Calculated properties

* TlHfS2Cl (P2_1/m): HISS computed bandgap energy 2.58 eV
* ordered ZrIn0.5Al0.5 (P4/mmm): HISS lowest Γ-point phonon frequency excluding acoustic modes (imaginary reported as negative) 105.2 cm-1
* Zn6Te5S (Cm), (001)-plane biaxial strain: +2%: PET-MAD-S 1.6+D3(BJ) (machine-learned potential) energy relative to the unstrained structure 6.471 meV/atom, ⟨σ_∥⟩ (tension positive) 1.915 GPa
* TiAg (Pmma): TM average volume per atom 16.8 Å³ per atom [observed: TiAg (P4/mmm): volume = 17.17 Å³/atom (diffraction)]
* ZrTi2MoGe2 (P4mm): DFT (PBEsol) average volume per atom 16.2 Å³ per atom
* SrCuO6I (P312): HSE06 hybrid DFT largest atomic spin magnetic moment 1.096 Bohr magnetons
* ordered GaP0.5As0.5 (P2_1/m): DFT (PBEsol) average volume per atom 21.5 Å³ per atom
* kesterite Ag2ZnSnTe4: HSEsol average volume per atom 31.1 Å³ per atom
* MgCd2S3 (P3m1), +2.4% biaxial strain in the (0001) plane: DFT (PBEsol) m_e* 0.15 m₀
* Sc2CuGa3 (P3m1), constrained to the Sc2AuGa3 lattice: SOGGA DOS within ~0.2 eV of E_F 0.301 states/eV per atom
* HgZn2S2Se (Cm): DFT (PBEsol) average volume per atom 22.1 Å³ per atom
* Cd2YBiO6 (R3): vdW-DF3-opt2 average volume per atom 14.1 Å³ per atom